compound	space group	case	functional	remark	result	lab value
orthorhombic Na5LiS6	#38	biaxially strained by -0.75% in the (001) plane	HSE06@PBE	-	theoretical smallest direct gap 2.729 eV	-
HfTiZr2O8	P-42m	-3% uniaxial strain along [001]	PBEsol	-	⟨ε_⊥⟩ 0.874 %	-
rhombohedral GeSi13	#160	ε_biax = +2% in the (0001) plane, all other strains zero	optB88-vdW	-	m_e* 0.28 m₀	-
hexagonal BiAlO3	#194	in the InAlO3 lattice	PBEsol	-	theoretical energy gap 1.15 eV	-
trigonal In2PSb	#156	under 3 GPa	r²SCAN	-	theoretical energy gap 0.00 eV	-
hexagonal KLiTe2	#194	under 3 GPa	r²SCAN	without LO-TO splitting	highest phonon wavenumber at q = 0 (without LO–TO splitting) 215 cm-1	-
trigonal silver thioaluminate	#156	-	r²SCAN	-	mean atomic volume 18.3 Å3/atom	volume = 18.14 Å³/atom (diffraction)
trigonal InCuS2	#156	in the ScCuS2 lattice	PBEsol	without LO-TO splitting	highest phonon wavenumber at q = 0 (without LO–TO splitting) 401 cm-1	unstrained InCuS2 (I-42d): highest zone-centre phonon = 328 cm⁻¹ (infrared spectroscopy)
rhombohedral zinc tin trioxide	#155	-	PBE+D3(BJ)	-	m_e* 0.16 m₀	-
tetragonal silver aluminium oxide	#107	under 8 GPa	PBE+D3(BJ)	-	mean atomic volume 12.9 Å3/atom	AgAlO2 (P63/mmc) at ambient pressure: volume = 11.09 Å³/atom (diffraction)
monoclinic HfTa2Nb4N7	#12	-	SevenNet-0 (machine-learned potential)	-	ΔE_f -1.14 eV per atom	-
CsAgF3 perovskite	-	biaxially strained by +1.5% in the (001) plane	PBE	-	a-axis length 6.681 Å; c 8.676 Å; mass per unit volume 5.106 g/cm3; mean NN distance 2.326 Å; minimum distance from Cs to its nearest neighbors 3.219 Å; maximum first-shell bond length around cesium 3.341 Å	unstrained CsAgF3 (I4/mcm): a = 6.489, c = 8.52 Å (powder, X-ray diffraction)
Ta3AlC2	P63/mmc	+2% uniaxial strain along [1-100]	PBE	-	a-axis length 3.145 Å; c 19.16 Å; mass per unit volume 12.15 g/cm3; mean NN distance 2.311 Å; minimum distance from C to its nearest neighbors 2.194 Å; maximum first-shell bond length around carbon 2.242 Å	unstrained Ta3AlC2 (P63/mmc): a = 3.09, c = 19.16 Å, density = 12.2 g/cm³ (theoretical density from lattice parameters)
rhombohedral MnZnO3	#155	-	r²SCAN	-	max. atomic spin moment m_s 2.424 μ_B	-
orthorhombic Ba2BiNbO6	#25	-	r2SCAN+rVV10	-	theoretical smallest direct gap 2.551 eV	Ba2BiNbO6 (double perovskite, R-3): smallest direct gap = 3.24 eV (film, UV-vis transmission and reflection)
orthorhombic CoNi2Si6	#71	ε_biax = -1.5% in the (001) plane, all other strains zero	LDA	-	mean NN distance 2.268 Å; minimum distance from Co to its nearest neighbors 2.265 Å; maximum first-shell bond length around cobalt 2.267 Å	-
orthorhombic PdCuNiSn	#25	-	PET-OMat-S (machine-learned potential)	-	bulk modulus B_0 140 GPa	-
orthorhombic CuBiSeCl2	#63	-	r2SCAN+D3(BJ)	-	mean atomic volume 22.6 Å3/atom	-
trigonal InGaN2	#156	ε_biax = +2% in the (0001) plane, all other strains zero	LDA	doubtful: the gap is so narrow that the bands may be crossed or inverted	theoretical smallest direct gap 0.102 eV	In0.5Ga0.5N (alloy, wurtzite, P63mc): band gap = 1.75 eV (film, 295 K, optical absorption)
CsCl-type MgEr	-	-	PBEsol	-	mass per unit volume 5.829 g/cm3; mean NN distance 3.285 Å; a-axis length 3.793 Å; average distance from the Er site to its 8 nearest neighbors 3.285 Å	a = 3.758 Å (CsCl type, 298 K)
MnAs	P63/mmc	-	MACE-MPA-0 (machine-learned potential)	-	mean atomic volume 16.5 Å3/atom	MnAs (Pnma): volume = 16.73 Å³/atom (diffraction)
PdPt3Ge2Si2	Pm	-	PBE	-	ΔE_f -0.54 eV per atom	-
tetragonal Hg2TiO4	#139	-	PW91	doubtful: it includes the strain energy of another functional's geometry	ΔE_f -1.31 eV per atom	-
orthorhombic TaMo	#65	-	PBE	-	v_t (polycrystal) 2.394 km s⁻¹; Debye temperature Θ_D from the average sound velocity 312.1 K	-
tetragonal Zn2STe	#115	-	LDA	-	hole effective mass (harmonic mean over directions) 0.193 m₀	-
trigonal Ta3Ge2Si	#164	-	PET-OMAD-S (machine-learned potential)	-	ΔE_f -0.05 eV per atom	-
w-boron nitride	-	-	PET-OMat-S (machine-learned potential)	-	bulk modulus B_0 360 GPa	bulk modulus = 390 GPa (wurtzite, angle-dispersive XRD)
NiTiO2Br2	-	2D sheet	PBEsol	-	magnetic moment per atom 0.33 μB per atom	-
rhombohedral bismuth sulphide	#166	biaxially strained by -1.5% in the (0001) plane	PET-MAD-S 1.6+D3(BJ) (machine-learned potential)	-	E(ε) − E(0) 3.408 meV/atom; mean in-plane normal stress in the tension-positive convention -1.392 GPa	-
trigonal Cd3SnS2Se2	#156	-	MACE-MPA-0 (machine-learned potential)	-	mean atomic volume 29.8 Å3/atom	-
rutile-type zirconium(IV) oxide	-	biaxially strained by -2.4% in the (100) plane	HSE06@PBE	-	theoretical smallest direct gap 5.590 eV	unstrained ZrO2 (monoclinic, P21/c): smallest direct gap = 5.3 eV (electron energy loss spectroscopy)
monoclinic ZnHg5S6	#6	-	PBE	-	average distance from the Zn site to its 4 nearest neighbors 2.411 Å	-